{"compound": "thallium(I) oxide", "system": "isolated sheet", "method": "r²SCAN", "lattice constant a [Å]": 3.523, "mean distance to the nearest neighbour [Å]": 2.540, "height between the outermost atoms [Å]": 3.043}
{"compound": "NdVO3", "space_group": "Pm-3m, #221", "method": "PBEsol", "computed band gap [eV]": 0.00}
{"compound": "rubidium dibromoiodide", "space_group": "R-3m, #166", "system": "ε_[0001] = +2.4%, uniaxial", "method": "HSE06", "electron effective mass [m_e]": 0.70}
{"compound": "GdAgSe2", "space_group": "I41md", "system": "at 6 GPa", "method": "PBEsol", "change in volume [%]": -9.549}
{"compound": "L12 TiPd3", "space_group": "Pm-3m", "system": "-2.4% uniaxial strain along [111]", "measured": "unstrained TiPd3 (Pm-3m): volume = 13.94 Å³/atom (diffraction)", "method": "HSE06", "volume [Å³/atom]": 14.5}
{"compound": "Sr2Pt3Sb4", "space_group": "P-4m2", "method": "LDA", "density of states within about 0.2 eV of the Fermi level [states/eV per atom]": 0.435}
{"compound": "HfPtSSe3", "space_group": "Pm, #6", "method": "BEEF-vdW", "lowest optical phonon at the zone centre (negative if imaginary) [cm⁻¹]": 62.49}
{"compound": "Cs2Zn2SbP", "space_group": "Pmma", "method": "HSE06", "computed band gap [eV]": 0.75}
{"compound": "MgZn5S6", "space_group": "C222, #21", "system": "under uniaxial strain of -3% in the [001] direction, other dimensions fixed", "method": "M05", "onset of strong absorption (10 per μm) [eV]": 5.736, "reflectance at 589 nm [%]": 13.76, "refractive index at 589 nm": 2.180, "extinction coefficient at 589 nm": 0.000, "refractive index at 193 nm": 3.095, "extinction coefficient at 193 nm": 0.595}
{"compound": "WMo2VO8", "space_group": "P2/m", "method": "r²SCAN", "density [g/cm³]": 7.193, "mean distance to the nearest neighbour [Å]": 1.945, "lattice constant a [Å]": 4.849, "lattice constant b [Å]": 2.727, "lattice constant c [Å]": 9.685, "β of the conventional cell [°]": 90.38}
{"compound": "Ta4Mo3Ir", "space_group": "Pmmm, #47", "system": "ε_biax = +1.6% in the (001) plane", "method": "r2SCAN+SOC", "density of states within about 0.2 eV of the Fermi level [states/eV per atom]": 0.542, "energy relative to the unstrained cell [meV/atom]": 9.547, "mean in-plane stress, positive in tension [GPa]": 5.648}
{"compound": "AgAl5", "space_group": "P4/mmm, #123", "method": "OFR2", "volume [Å³/atom]": 16.0}